DFT results

At the r2SCAN+U+rVV10 level, MoLiO<sub>2</sub> (Fd-3m, #227) shows a ΔE<sub>f</sub> of -2.06 eV atom⁻¹.
According to r2SCAN, Al<sub>8</sub>Cu<sub>3</sub>Re<sub>9</sub> (I4/mmm, #139) has a ρ<sub>calc</sub> of 12.45 g/cm³, a decomposition energy ΔE<sub>d</sub> (compound minus competing phases) of 67 meV per atom, a cohesion energy of 5.66 eV atom⁻¹ and a N(E<sub>F</sub>) of 0.40 per eV per atom.
According to r2SCAN, VCaO<sub>3</sub> (Pnma, #62) has a cell volume per atom of 13.8 A^3/atom.
In the lab, AuCaSb (P63/mmc) shows a volume of 23.85 Å³/atom (diffraction). At the r2SCAN level, AuCaSb (P6<sub>3</sub>mc, #186) shows a cell volume per atom of 25.1 A^3/atom.
According to HSE06, Cs3LuCl6 (R-3c) has a cell volume per atom of 40.2 A^3/atom.
According to r2SCAN, LaRhIn4 (Pmma) has a ρ<sub>calc</sub> of 8.26 g/cm³, a decomposition energy ΔE<sub>d</sub> (compound minus competing phases) of 28 meV per atom, a cohesion energy of 3.76 eV atom⁻¹ and a N(E<sub>F</sub>) of 0.30 per eV per atom.
At the PBE level, ZnHf(BO3)2 (R-3) shows a magnetic moment of 0.00 μ_B/atom.
According to r2SCAN+D4, C6H4NBr2Cl (Pnma) has a computed direct band gap of 3.78 eV.
At the HSE06 level, AlCu<sub>2</sub>BS<sub>4</sub> (I-42m, #121) shows a computed direct band gap of 2.65 eV, a ρ<sub>calc</sub> of 3.73 g/cm³ and a decomposition energy ΔE<sub>d</sub> (compound minus competing phases) of 54 meV per atom.
At the r2SCAN level, Al<sub>5</sub>Ni<sub>2</sub>Y (Immm, #71) shows a magnetic moment of 0.00 μ_B/atom.
According to r2SCAN, CaBePH (P3m1) has a computed direct band gap of 2.54 eV.
According to HSE06, OsKCs<sub>2</sub>O<sub>6</sub> (Fmm2, #42) has a computed direct band gap of 2.89 eV and a ρ<sub>calc</sub> of 5.15 g/cm³.
According to r2SCAN+U, Ni<sub>3</sub>NaF<sub>12</sub> (R-3, #148) has a computed direct band gap of 0.97 eV.
According to r2SCAN, Sn<sub>2</sub>GeO<sub>6</sub> (P4<sub>2</sub>/mnm, #136) has a ΔE<sub>f</sub> of -1.82 eV atom⁻¹.
According to r2SCAN+rVV10, CsLaS2 (R-3m) has a ΔE<sub>f</sub> of -2.20 eV atom⁻¹.
According to r2SCAN, RhTaB (Pnma, #62) has a ΔE<sub>f</sub> of -0.62 eV atom⁻¹.
At the r2SCAN level, K<sub>3</sub>P (potassium phosphide) (P6<sub>3</sub>/mmc, #194) shows a computed band gap of 0.62 eV.
At the r2SCAN+U fit to orders level, CrPdKF<sub>6</sub> (R3, #146) shows a width of the magnon spectrum from mapping the energies of magnetic orders onto a spin model of 106 meV, a Weiss constant from a fit to ordered spin states of 213 K and a D<sub>sw</sub> (energy-mapping method) of 86 meV Å².
At the r2SCAN level, AlPtZr (Pnma, #62) shows a ρ<sub>calc</sub> of 9.79 g/cm³, a decomposition energy ΔE<sub>d</sub> (compound minus competing phases) of 9 meV per atom, a cohesion energy of 6.12 eV atom⁻¹ and a N(E<sub>F</sub>) of 0.50 per eV per atom.
According to HSE06, GeICl (P3m1) has a computed band gap of 3.15 eV.
At the r2SCAN level, Ba<sub>2</sub>LuTaO<sub>6</sub> (barium lutetium tantalate) (Fm-3m, #225) (species: SiO2, start: crystal) shows an energy given off on taking up solid SiO2 of 0.35 eV per formula unit of SiO₂ and a relative mass taken up as SiO<sub>2</sub> in the first step of 14.5 %.
According to r2SCAN+U+rVV10, Mn<sub>2</sub>O<sub>6</sub>Se (C2, #5) has a largest site-resolved magnetic moment of 3.28 Bohr magnetons, a magnetization of 0.00 T and an energetic preference for ferromagnetism over the lowest-lying alternative ordering of -51 meV per magnetic atom.
According to r2SCAN+D4, (C<sub>3</sub>H<sub>3</sub>N<sub>3</sub>)<sub>2</sub>(I<sub>2</sub>) (P-1, #2) has a ΔE<sub>f</sub> of 0.20 eV atom⁻¹.
According to r2SCAN+U, BiFeB<sub>2</sub>O<sub>6</sub> (R-3, #148) has a computed direct band gap of 2.30 eV.